DFT results

With DFT (LDA), we obtain for cesium gold calcium telluride (CsAuCaTe2) (Cmme, no. 67) a calculated Eg^dir of 1.837 eV. With HSE12s, we obtain for sodium bismuth selenide (NaBiSe2) (R-3m, no. 166) (cell parameters taken from NaErSe2) a calculated Eg^dir of 1.858 eV. Calculations on LaYV2O8 (I-4) (-3% biaxial strain in the (100) plane, other dimensions held) with optB88-vdW yield a calculated Eg^dir of 2.924 eV. Experiment gives unstrained Na3InP2 (P21/c) a band gap of 1.37 eV (powder, UV-Vis reflectance). Calculations on sodium indium phosphide (Na3InP2) (Ibam, no. 72) (-3% biaxial strain parallel to (001), zero out-of-plane strain) with hybrid DFT (HSE06) yield a calculated Eg^dir of 1.694 eV. With DFT (r2SCAN), we obtain for beryllium zinc sulfide (BeZn2S3) (R3m, no. 160) a calculated Eg^dir of 3.440 eV. Measurements on ZnTe (cubic, F-43m) find a band gap of 2.26 eV (300 K). With hybrid DFT (HSE06), we obtain for zinc telluride (R3m, no. 160) a calculated Eg^dir of 2.250 eV. With HISS, we obtain for calcium metagermanate perovskite (Pnma, no. 62) (-0.75% (100) biaxial strain) a calculated Eg^dir of 5.079 eV. Calculations on ordered Mg0.25Cd0.75S (R3m, no. 160) (-4.5% (10-10) biaxial strain) with hybrid DFT (HSE06) yield a calculated Eg^dir of 2.354 eV, an energy difference ΔE with respect to the unstrained lattice of 26.88 meV per atom and a mean biaxial stress (tension positive) of -3.822 GPa. Calculations on strontium titanium lead oxide (Sr2TiPbO6) (C2/m, no. 12) with hybrid DFT (HSE06) yield a calculated Eg^dir of 3.262 eV. With DFT (PBEsol), we obtain for beryllium cadmium oxide (BeCdO2) (I-42d, no. 122) (pressure: 3 GPa) a calculated Eg^dir of 1.538 eV. When MgBr2 (P-3m1) is measured, the band gap is 8.2 eV. With HSE06+D3, we obtain for MgBr2 (R-3m) a calculated Eg^dir of 5.705 eV. Calculations on lanthanum indium telluride (LaInTe2) (R3m, no. 160) with rSCAN yield a calculated Eg^dir of 1.735 eV. With hybrid DFT (HSE06), we obtain for SnZnSe2 (P63mc) a calculated Eg^dir of 1.595 eV. Calculations on InB3N4 (P-43m) (-1% biaxial strain in the (111) plane) with hybrid DFT (HSE06) yield a calculated Eg^dir of 4.582 eV. Calculations on Ag2ZnSnS4 (I-42m) with CAM-B3LYP yield a calculated Eg^dir of 4.083 eV. With hybrid DFT (HSE06), we obtain for Ba2Ga2TaNbO10 (P-1, no. 2) (+1.2% (001) biaxial strain) a calculated Eg^dir of 4.750 eV. With DSH, we obtain for lithium vanadium nitride (LiVN2) (I-42d, no. 122) a calculated Eg^dir of 2.952 eV. Experiment gives unstrained GaSe (R3m) a band gap of 2.0 eV. Calculations on gamma-gallium selenide (R3m, no. 160) (-1% uniaxial deformation along [1-100]) with rVV10 yield a calculated Eg^dir of 0.385 eV. As measured, ZnSnP2 (I-42d) has a band gap of 1.66 eV (298 K, direct). With hybrid DFT (HSE06), we obtain for chalcopyrite ZnSnP2 (I-42d) a calculated Eg^dir of 1.745 eV. With ωB97X, we obtain for indium aluminum nitride (InAl2N3) (P-3m1, no. 164) (pressure: 1.5 GPa) a calculated Eg^dir of 9.177 eV. Calculations on YHBr2 (P63/mmc, no. 194) with HSE06+D3 yield a calculated Eg^dir of 4.782 eV. Experiment gives unstrained Ag2ZnSiS4 (Pc) an optical gap of 3.28 eV (at an unstated temperature, by diffuse reflectance spectroscopy). With SCAN+rVV10, we obtain for Ag2ZnSiS4 (I-4, no. 82) (+0.8% uniaxial deformation along [110]) a calculated Eg^dir of 2.139 eV. Calculations on ordered Na0.8Li0.2I (Immm, no. 71) with GW (G0W0 from r²SCAN) yield a calculated Eg^dir of 5.964 eV. Calculations on Cd3HgS3Se (P3m1, no. 156) with HSE12 yield a calculated Eg^dir of 1.624 eV. With HSE06+D3(BJ), we obtain for selenium dioxide (Aea2, no. 41) a calculated Eg^dir of 3.581 eV. Calculations on Au2In2TeSe3 (C2, no. 5) with hybrid DFT (HSE06) yield a calculated Eg^dir of 0.692 eV. As measured, AlN (F-43m) has a smallest direct gap of 5.93 eV (film, spectroscopic ellipsometry). Calculations on B1 aluminum nitride with r²SCANh yield a calculated Eg^dir of 7.382 eV. With DD-r²SCANH, we obtain for CuAu-ordered Ga0.5Al0.5N (P-4m2, no. 115) a calculated Eg^dir of 4.781 eV. Calculations on Al7N2P4As (R3m, no. 160) (cell parameters taken from Ga7N2P4As) with HISS yield a calculated Eg^dir of 0.953 eV. Calculations on CsGeSbI6 (P312, no. 149) (pressure: 2 GPa) with hybrid DFT (HSE06) yield a calculated Eg^dir of 2.820 eV. With hybrid DFT (HSE06), we obtain for strontium calcium arsenide (SrCa2As2) (P-3m1, no. 164) a calculated Eg^dir of 2.384 eV. Calculations on Sr4As2HBr (R-3m, no. 166) with DFT (LDA) yield a calculated Eg^dir of 1.399 eV.